WS2, doped with 10^20 cm⁻³ Nb, grown at 900 °C with anion share 1 was studied in VASP (PBEsol), where its log₁₀(p/cm⁻³) equals 20.00, its log₁₀ solid solubility (cm⁻³) equals 20.74 and its μ − μ_sat equals -0.438 eV.
antifluorite Li2S in Fm-3m was studied in r²SCAN+rVV10, where its mass density equals 1.67 g cm⁻³, its energy relative to the most stable decomposition products equals -793 meV per atom and its cohesive energy equals 3.62 eV/atom. In the lab, it shows a density of 1.63 g/cm³ (fluorite, X-ray) and a cohesive energy of 247.9 kcal/mol, or 3.583 eV per atom (experimental atomization energy per formula unit).
CsHf3Pd5 in No. 38 was studied in r²SCAN+rVV10, where its theoretical electronic band gap equals 0.00 eV.
The (103) face of NdNi2Si2 in No. 139 was studied in learned potential, on a structure that it relaxed and DFT didn't, where its MLIP adsorption energy E_ads of H at the MLIP-relaxed geometry equals -0.47 eV, its MLIP adsorption energy E_ads of N at the MLIP-relaxed geometry equals -1.06 eV and its ΔE_ads(H*) − ΔE_ads(N*) (MLFF energies, MLFF-optimised structures) equals 0.59 eV.
Re(0001)-supported Pt3Au with an applied strain of −1% at 200 °C was studied in VASP (RPBE), where its lowest energy of exchange with the subsurface layer equals 0.68 eV, its M–CO stretching frequency of atop CO equals 430 cm⁻¹, its C–O stretching frequency of atop CO equals 2061 cm⁻¹, its desorption temperature equals 272 K and its CO coverage θ equals 0.007 ML.
Within VASP (PBE, rigid bands), Br|Ge1Si1|CN with 25×10¹² electrons per cm² is found to have a Stark shift of the band gap of 43 meV, a VG of 1.63 V and a capacitance-equivalent oxide thickness of 1.39 nm.
Within our DFT code (PBEsol), Si: the Si(001) surface with 1 B, 1 Cl and 2 H added, structure 42769b is found to have an energy referenced to the starting point of -0.56 eV.
GaSb containing 10^19 Zn atoms/cm³, grown at 450 °C and anion richness 0.5 (0 = anion-poor, 1 = anion-rich) was studied in HSE (33% exact exchange) defect energies in mass action (remark: in holes, at the solubility limit), where its log₁₀ of the upper limit on doping in cm⁻³ equals 20.30.
lithium metagermanate (Li2GeO3) in No. 36 was studied in HSE06, where its theoretical electronic band gap equals 5.67 eV. Experimentally, it has an optical gap of 6.0 eV.
Within drift-diffusion with the PBEsol barrier (HSE06 oxide band edges), MoC on 1.2 nm HfO2 and 0.4 nm SiO2, cap plane with 2 Al, oxygen plane with 1 N is found to have a gate threshold voltage of 0.383 V and a channel charge Qch/q of 7.37 10¹²/cm².
Ti3Cu2Ge3 in P63/mcm was studied in r2SCAN, where its V/N equals 15.1 Å³/atom.
SnS containing 10^17.6 Na atoms/cm³, grown at 250 °C and anion richness 1 (0 = anion-poor, 1 = anion-rich) was studied in HSE (33% exact exchange) defect energies in mass action (remark: an upper limit), where its log₁₀(compensating charge density/cm⁻³) equals 12.
Ag on H on InP(110) was studied in our DFT code (r²SCAN), where its ΦBn equals 0.0418 eV.
RhTeCl in Pmmn was studied in vdW-DF-cx, where its interlayer sliding barrier equals 6.94 meV/Å^2 and its interlayer slip barrier (harder-to-shear interface if there are two) equals 6.94 meV/Å^2.
Within r²SCAN+rVV10, the (10-10) surface of La2In in P63/mmc is found to have an E_vac − EF of 3.06 eV.
Pd5TlP in No. 123 was studied in r2SCAN, where its mass density equals 11.48 g cm⁻³, its energy relative to the most stable decomposition products equals -39 meV per atom, its cohesive energy equals 4.16 eV/atom and its density of states at the Fermi energy equals 0.15 per eV per atom.